Calculated properties

Al2BiAs (P-4m2) by DFT (PBE) (remark: without LO-TO splitting) => maximum zone-center phonon frequency (no LO-TO splitting) 330 cm-1
PbSn4Te5 (I4/mmm, no. 139) by PET-OMat-S (machine-learned potential) => mean atomic volume 33.4 Å3/atom
Sr2Pt5Cd5 (Amm2) by DFT (PBE) => D(E) averaged from about 0.4 eV below to about 0.4 eV above E_F 0.411 states/eV per atom
NiPtAl6 (P-6m2) by DFT (PBE) => D(E) averaged from about 0.2 eV below to about 0.2 eV above E_F 0.486 states/eV per atom
PtCoNiSi6 (I4mm, no. 107) by MACE-MPA-0 (machine-learned potential) => K_0 160 GPa
PtCu3Al8 (C222), -0.75% biaxial strain in the (001) plane by DFT-LDA => D(E) averaged from about 0.4 eV below to about 0.4 eV above E_F 0.352 states/eV per atom
WMoO4 (Pnc2), on the lattice of WTiO4 by DFT (PBEsol) => D(E) averaged from about 0.4 eV below to about 0.4 eV above E_F 0.396 states/eV per atom
YAlO3 (R3m) by DFT (PBE) => formation energy per atom -3.18 eV atom⁻¹; vs experiment: YAlO3 (perovskite, Pnma): formation enthalpy -1813.4 kJ/mol (298 K)
cubic calcium titanate by GW (G0W0@LDA) => calculated bandgap 3.47 eV; vs experiment: CaTiO3 (Pnma): band gap 3.6 eV (approximate)
NiMn2Se4 (Fd-3m, no. 227) by DFT (PBE) (remark: doubtful) => D(E) averaged from about 0.4 eV below to about 0.4 eV above E_F 0.545 states/eV per atom, degree of spin polarisation around E_F 33.11 %, maximum local spin moment 3.301 μ_B
Na4Br3Cl (Pm-3m) by DFT (PBEsol) => mean atomic volume 25.2 Å3/atom
CsCdF2I (Pmmm, no. 47) by PBE+D3(BJ) => mean atomic volume 27.3 Å3/atom
Hf5ZrN6 (P2/m), +1% biaxial strain in the (001) plane by PET-OMat-S (machine-learned potential) => elastic strain energy 2.878 meV per atom, average of the two in-plane principal stresses (tension taken as positive) 3.915 GPa
rock-salt scandium nitride (Fm-3m, no. 225), -0.75% biaxial strain in the (001) plane by DFT (PBEsol) (remark: without LO-TO splitting) => maximum zone-center phonon frequency (no LO-TO splitting) 327 cm-1; vs experiment: ScN (Fm-3m): highest zone-centre phonon 340.7 cm⁻¹ (film, spectroscopic ellipsometry)
copper peroxide (Fd-3m, no. 227), +1% biaxial strain in the (001) plane by DFT (PBE) => crystal density 4.456 g cm⁻³, avg. NN distance r_NN 1.924 Å, shortest bond length from Cu to its first coordination sphere 1.924 Å, largest Cu–ligand distance in the first coordination shell 1.959 Å, lattice strain Δd/d_0 of the (001) planes -1.517 %
Ga5AlN6 (Cm, no. 8), +2.4% biaxial strain in the (010) plane, other dimensions held by HSE06@PBE => calculated bandgap 2.89 eV